Simulation summary

| Formula | Symmetry | experiment | Method | Remark | Formation energy [eV/atom] |
|---|---|---|---|---|---|
| orthorhombic vanadium carbide V2C | Pbcn | V2C (phase not stated): formation enthalpy = -147.28 kJ/mol (298 K) | revPBE+D3 | - | -0.49 |
| monoclinic Ga2S3 | Cc | formation enthalpy = -122.8 kcal/mol (298 K) | PBE+D3 | - | -0.70 |
| orthorhombic GeSe | - | formation enthalpy = -50.3 kJ/mol (298.15 K, fluorine combustion calorimetry) | B3LYP | it relaxed far from the starting structure | -0.23 |
| cementite (Fe3C) | Pnma | formation enthalpy = 25.1 kJ/mol (298 K) | optB88-vdW | - | 0.04 |
| beta-AlLi | - | formation enthalpy = -48.6 kJ/mol, or -0.252 eV/atom (experimental value quoted from Barin's thermochemical tables) | r2SCAN+rVV10 | - | -0.19 |
| orthorhombic Ge3NaP3 | Pmc21 | - | revPBE | - | -0.19 |
| monoclinic bismuth iron molybdenum oxide Bi3FeMo2O12 | C2/c | - | r2SCAN+rVV10, corrected for spin-orbit coupling | - | -1.74 |
| orthorhombic barium erbium zinc oxide BaEr2ZnO5 | Pnma | - | revPBE+D3 | - | -2.92 |
| kesterite Cu2ZnGeS4 | I-4 | - | revTPSS | - | -0.35 |
| triclinic B4K2O7 | P-1 | B4K2O7 (phase not stated): formation enthalpy = -3326.3 kJ/mol, or -2.6519 eV/atom (298 K) | BEEF-vdW, with its ensemble's spread | - | -2.38 |
| cubic intermetallic NdIr2 | Fd-3m | formation enthalpy = -203 kJ/mol (give or take 0.016, by direct synthesis calorimetry) | r2SCAN+D3 | - | -0.77 |
| orthorhombic Cr2O4Si | Fddd | - | r2SCAN+D4 | - | -2.40 |
| hexagonal intermetallic Y5Pb3 | P63/mcm | formation enthalpy = -518.4 kJ/mol (high-temperature direct synthesis calorimetry) | r2SCAN, corrected for spin-orbit coupling | - | -0.76 |
| tetragonal BaCuFSe | P4/nmm | - | PBE0 | - | -2.25 |
| MnO3Ti-I | - | formation enthalpy = -1358.5 kJ/mol (298 K) | revPBE+D3 | D3 may have made this false | -2.43 |
| cubic NZr | - | formation enthalpy = -365.3 kJ/mol (fcc metal lattice, 298 K) | HSE06 | - | -1.86 |
| cubic BaSnO3 | Pm-3m | - | r²SCAN | - | -2.44 |
| Ag2GeS3 | Cmc21 | formation enthalpy = -198 kJ/mol, or -0.342 eV/atom (298 K, EMF) | optB88-vdW | - | -0.24 |
| OsTe2 | Pa-3 | - | PBEsol | - | -0.10 |
| C15 GdRh2 | - | formation enthalpy = -196.2 kJ/mol (powder, direct synthesis calorimetry) | r2SCANh | - | -0.78 |
| vacancy-ordered double perovskite Br6Rb2Te | - | - | revPBE | - | -1.05 |
| monoclinic bismuth cadmium sulfide Bi2CdS4 | C2/m | - | PBEsol | - | -0.45 |
| orthorhombic potassium vanadium oxide KVO3 | Pbcm | formation enthalpy = -1170 kJ/mol (orthorhombic) | revPBE | - | -2.28 |
| pyrochlore O7Ti2Yb2 | - | - | r2SCAN+D4 | - | -3.50 |
| orthorhombic beryllium bromide BeBr2 | Ibam | formation enthalpy = -353.7 kJ/mol (298 K) | optB88-vdW | - | -1.06 |
| monoclinic nickel tungsten oxide NiWO4 | P2/c | formation enthalpy = -1127 kJ/mol | r2SCAN, corrected for spin-orbit coupling | - | -1.98 |
| Ca(OH)2 | P-3m1 | formation enthalpy = -986.59 kJ/mol, or -2.0451 eV/atom (298 K) | HSEsol | - | -2.00 |
| rhombohedral C2MgNa2O6 | R-3 | - | rVV10 | - | -2.01 |
| defect chalcopyrite Ga2S4Zn | I-4 | - | HSE06 | - | -0.86 |
| ICl | P21/c | formation enthalpy = -8.44 kcal/mol, or -0.183 eV/atom (α, 298 K) | r2SCAN+rVV10 | - | -0.25 |
| hexagonal intermetallic NbCo3 | P63mc | NbCo3 (phase not stated): formation enthalpy = -14.1 kcal/mol (298 K) | revPBE | - | -0.09 |
| defect chalcopyrite Ga2HgSe4 | - | - | BLYP | - | -0.46 |